Calculated properties

PdPtFeTe$_{6}$ (space group P312, #149) by HSE06 (remark: doubtful: it includes the strain energy of another functional's geometry) → E$_{f}$ -0.24 eV per atom
Sc$_{4}$NO$_{3}$ (space group Pm-3m, #221) by vdW-DF-C09 → B$_{0}$ 200 GPa
ordered In$_{0.875}$Al$_{0.125}$Sb (space group Pmm2, #25) by HSE06 (remark: doubtful: it includes the strain energy of another functional's geometry) → E$_{f}$ 0.01 eV per atom
Au$_{2}$Zn$_{2}$F$_{7}$ (space group C2/m, #12) by PBEsol (remark: doubtful: the average over energy may be far from the value at the Fermi level itself, and can even change the other way) → electronic DOS in a window of about ±0.4 eV centered on the Fermi energy 0.260 states/eV per atom
C4H8N3O4P (space group P1), at 3 GPa by HSE06+BSE → binding energy of the lowest zero-momentum exciton 1.419 eV, energy of the first bright exciton 3.209 eV, n(589 nm) with excitonic effects 1.911
MoRu5Si4 (space group P4/mmm) by rev-vdW-DF2 → electronic DOS in a window of about ±0.2 eV centered on the Fermi energy 0.318 states/eV per atom
LiTaIrAl (space group F-43m, #216) by HSE06 → theoretical band gap 1.07 eV
Nb10Sn7 (space group P-31m), on the lattice of Nb10Pb7 by r²SCAN+SOC → electronic DOS in a window of about ±0.4 eV centered on the Fermi energy 0.585 states/eV per atom
SeO2 (space group Pmc21), -1% biaxial strain in the (010) plane by GAM → optical absorption threshold at 10 per micron 4.274 eV, optical reflectance for 589 nm light 13.58 %, refractive index at 589 nm 2.167, extinction coefficient k at 589 nm 0.000, refractive index at 193 nm 1.911, extinction coefficient k at 193 nm 1.405 [expt.: unstrained SeO2 (P42/mbc): refractive index = 1.76 (at 589 nm)]
Co3NiGe4 (space group Pm) by MACE-MPA-0 (machine-learned potential) → E$_{f}$ -0.26 eV per atom
HfSSe (space group C2/m, #12), at 6 GPa by r²SCAN+D3(BJ) → mean atomic volume 21.0 Å^3/atom
BaLi$_{2}$GeSSe$_{3}$ (space group P1, #1) by PBEsol (remark: doubtful: it relaxed to a cell whose proportions differ from the given one's by over 8%) → E$_{f}$ -1.19 eV per atom
ordered Sn$_{0.25}$Ge$_{0.75}$P (space group R-3m, #166) by HSE12s (remark: doubtful: it includes the strain energy of another functional's geometry) → ΔE relative to the C2/m configuration 6.552 meV/atom
Cd$_{3}$PbTe$_{4}$ (space group P-43m, #215) by PBEsol → Hill-averaged shear modulus G$_{H}$ 4.61 GPa, Hill Young's modulus E$_{H}$ 13.27 GPa, elastic modulus C$_{11}$ 44.11 GPa, elastic modulus C$_{12}$ 33.19 GPa, elastic modulus C$_{44}$ 4.11 GPa
NiIr$_{7}$ (space group I4/mmm, #139) by r2SCAN → B$_{0}$ 355 GPa
CdGaSbS (space group R3m) by PBEsol → E$_{f}$ -0.38 eV per atom
NbZrW$_{2}$C$_{4}$ (space group P2/m, #10) by HISS → mean atomic volume 10.8 Å^3/atom
β-TiIr (space group Pm-3m, #221), at 4 GPa by r²SCAN+rVV10 → mean atomic volume 14.7 Å^3/atom [expt.: TiIr (P4/mmm) at ambient pressure: volume = 14.74 Å³/atom (diffraction)]
Mn$_{7}$Ni (space group Pmmm, #47), +1.5% biaxial strain in the (001) plane by PBEsol (remark: doubtful) → longest center-to-vertex distance in the Ni coordination polyhedron 2.509 Å, relative change in the (001) interplanar spacing -1.350 %
In2Ga5N7 (space group R3m) by PBEsol → mean atomic volume 12.5 Å^3/atom
Ba$_{2}$SeH$_{2}$ (space group I4/mmm, #139) by ωB97X → theoretical band gap 7.61 eV
KNaSr$_{2}$Cl$_{6}$ (space group R3, #146), +0.75% uniaxial strain along [11-20] by HSE06 → avg. transverse strain ε$_{T}$ -0.285 %
ZrCrAl6 (space group P4/mmm) by PBEsol → mean atomic volume 15.7 Å^3/atom
LaYbH$_{2}$O$_{4}$ (space group Pm, #6), -2.4% biaxial strain in the (100) plane, other dimensions held by HSE06 (remark: 4f levels left out) → theoretical E$_{g}$ (direct) 5.633 eV, median of the energy distribution of optical transitions 12.12 eV, strain energy per atom 11.90 meV/atom, mean in-plane normal stress in the tension-positive convention -6.643 GPa
TiMoTaC$_{3}$ (space group C2, #5) by LDA → electronic DOS in a window of about ±0.4 eV centered on the Fermi energy 0.401 states/eV per atom
V$_{4}$Co (space group Fmmm, #69), at 12 GPa by r2SCAN → length of lattice vector a 2.984 Å, lattice constant b 4.020 Å, lattice constant c 19.83 Å, density 7.336 g/cm³, mean distance to the closest neighbouring atom 2.425 Å, mean Co-site bond distance (CN = 8) 2.438 Å
TiRhCu$_{2}$Ni$_{2}$ (space group Imm2, #44) by revTPSS → electronic DOS in a window of about ±0.2 eV centered on the Fermi energy 0.806 states/eV per atom
SrZnBiF (space group P4/nmm, #129), +0.5% biaxial strain in the (001) plane by HSE06 → mean atomic volume 23.2 Å^3/atom
HfZrTi4Mo2C6 (space group Pm) by PET-OMat-S (machine-learned potential) → minimum optical phonon frequency ω$_{min}$ at the Γ point (imaginary modes negative) 99.84 1/cm
UV2 (space group Fd-3m), +4.5% uniaxial strain along [001], other dimensions held by HISS → electronic DOS in a window of about ±0.2 eV centered on the Fermi energy 1.241 states/eV per atom, strain energy per atom 23.46 meV/atom, uniaxial stress (+ tensile, − compressive) 9.938 GPa
Hf$_{2}$ZrVN$_{4}$ (space group Pmmm, #47) by PET-OMat-S (machine-learned potential) → B$_{0}$ 246 GPa
SiH$_{8}$ (space group I-4m2, #119), at 1 GPa by GLLB-SC → theoretical E$_{g}$ (direct) 11.68 eV